Computed values

* rhombohedral B1 In1 P2 (space group #160), +1% biaxial strain in the (0001) plane: PET-MAD-S 1.6 (machine-learned potential) volume 18 A^3/atom
* Mg5Al (space group P2/m): LAK calculated Eg 0.0 eV
* hexagonal La1 Ru3 Si2 (space group #191): GGA-PBE unit cell dimension a 5.700 Å, c-axis lattice parameter 3.593 Å, density 8.183 g/cm3, mean nearest-neighbor separation 2.579 Å [experimental value: a = 5.676, c = 3.558 Å (powder XRD at room temperature)]
* cubic Mn1 S1 (space group #225): HSE03 (remark: not the ground state) largest single-site spin moment (m_max) 4.359 μB [experimental value: ordered moment 4.54 μB (for Mn, at 4.2 K, by neutron diffraction)]
* NbVO4 (space group Pmn21), +1.5% uniaxial strain along [010]: GGA-PBEsol DOS within ~0.4 eV of EF 0.441 states/eV per atom, spin polarization near EF 64.70 %, largest single-site spin moment (m_max) 1.595 μB, total energy per atom referenced to zero strain 0.972 meV per atom, uniaxial stress (tension positive) 2.001 GPa
* Mo (space group Im-3m): MS2 volume 16 A^3/atom [experimental value: volume 15.57 Å³/atom (diffraction)]
* monoclinic Al1 In3 O6 (space group #8): MACE-MPA-0 (machine-learned potential) formation energy from the elements -1.9 eV/atom
* monoclinic Cl3 Si1 (space group #12), +6.75% shear strain between [010] and [100]: rev-vdW-DF2 lowest ω_opt(Γ) (< 0 if imaginary) 26.62 cm^-1